When FeGe2 (tetragonal Al2Cu type, I4/mcm) is measured, the ordered moment is 1.2 μB (for Fe). DFT (PBEsol) predicts that tetragonal FeGe₂ (space group P4/mmm) (alternating spin-up and spin-down (100) planes) has an electronic density of states near the Fermi level (within about 0.4 eV) of 0.568 states/eV per atom, a max. atomic spin moment ms of 0.128 Bohr magnetons and a total energy with respect to the ferromagnetically initialised solution of 2.51 meV per Fe atom.
DFT (PBEsol) gives tetragonal PbNa₂SiSe₄ (space group I4̄2m) a ΔHf of -0.71 eV/atom.
HSEsol predicts that triclinic C₁₄H₁₄N₄O₄ (space group P1̄) has a computed direct band gap of 3.151 eV.
PBEsol+D3(BJ) gives tetragonal In₂MgSe₄ (space group P4̄2m) a ΔHf of -0.67 eV/atom.
GAM gives cubic SnCrSrCdO₆ (space group F4̄3m) (remark: doubtful: the average over energy may be far from the value at the Fermi level itself, and can even change the other way) an electronic density of states near the Fermi level (within about 0.2 eV) of 0.392 states/eV per atom.
DFT (r2SCAN) gives Sc2Pd3Ag (space group P4mm) (+2% biaxial strain in the (001) plane) a relative change in the (001) interplanar spacing of -2.024 %.
Stillinger-Weber (force field) predicts that monoclinic Cd₅SSeTe₃ (space group Cm) ((001) in-plane biaxial strain of +3%) has a strain energy per atom of 12.81 meV/atom and a mean in-plane normal stress in the tension-positive convention of 2.180 GPa.
DFT (PBEsol) gives rhombohedral Ni₂Fr₂Br₃Cl₃ (space group R3̄m) (remark: doubtful) a ΔHf of -1.02 eV/atom.